Calculated properties

With HSE (33% exact exchange) defect energies in mass action, we obtain for sodium-doped SnSe with a dopant concentration of 10^19.9 cm⁻³, annealed at 275 °C after growth at 700 °C, an anion share of 1 and a hydrogen partial pressure of 10^−2.5 bar a log10 of the holes per cm³ of 20.05, a log10 of the compensating charge per cm³ of 17.02 and a supersaturation of -0.0579 eV. Calculations on ceria (CeO2) [Fm-3m] with r²SCAN+rVV10 yield a volume of 13.3 Å³ per atom. In the lab, it shows a volume of 13.19 Å³/atom (295 K, diffraction). With HSE, we obtain for Cs3YBi2 [#72] a calculated band gap of 0.96 eV. With HSE, we obtain for Mg2ZnF6 [#136] a calculated least direct gap of 8.27 eV. With r²SCAN, we obtain for Lu2BeO4 [Pnma] a density of 8.36 g/cm³, an energy above competing phases of 72 meV/atom and a cohesive energy of 6.94 eV/atom. Calculations on TlSn2F5 [#11] with HSE yield a calculated band gap of 4.06 eV. With r²SCAN+rVV10, we obtain for Zr2PbP [#166] a density of 8.02 g/cm³, a cohesive energy of 5.59 eV/atom and a states at Fermi level of 0.706 per eV per atom. With HSE, we obtain for Y2CF2 [#164] a calculated band gap of 1.97 eV.